Compound; Space group; Theory; Result; expt.
Ca1 Li1; Pm-3m; PBE; "crystallographic density Dx 1.24 g cm⁻³; decomposition energy (negative if stable) 25 meV/atom; cohesive energy of the solid 1.75 eV/atom; D(EF) 0.92 per eV per atom"; -
Br4 Cr1 Rb2; P2_1/c; r2SCAN+rVV10; "largest atom-resolved magnetic moment 3.54 μB; magnetization 0.00 T; magnetic energy difference ΔE = E_other − EFM (lowest-energy other order) -2 meV per magnetic atom"; -
RbLuSe2; R-3m; r2SCAN+rVV10; "energy to release solid Se 3.94 eV per Se atom; first-stage gravimetric selenium release capacity 37.8 %"; -
Mo2 Nb4 Se1 Ti3; Cmcm; r2SCAN; volume per atom 16.9 Å³/atom; -
As2 Sn2 Sr1; R-3m; HSE06; volume per atom 28.0 Å³/atom; volume = 27.27 Å³/atom (diffraction)
tetragonal Na3PS4; P-421c; r2SCAN+rVV10; enthalpy of formation -1.06 eV/atom; -
Fe1 P1 S1; P2_1/c; r2SCAN+rVV10; volume per atom 13.1 Å³/atom; -
Au1 Ce1 Eu2 O6; P-1; r2SCAN; "largest atom-resolved magnetic moment 6.23 μB; magnetization 1.04 T; spin polarization ratio at the Fermi energy (absolute value) 100 %; magnetic energy difference ΔE = E_other − EFM (lowest-energy other order) 12 meV per magnetic atom"; -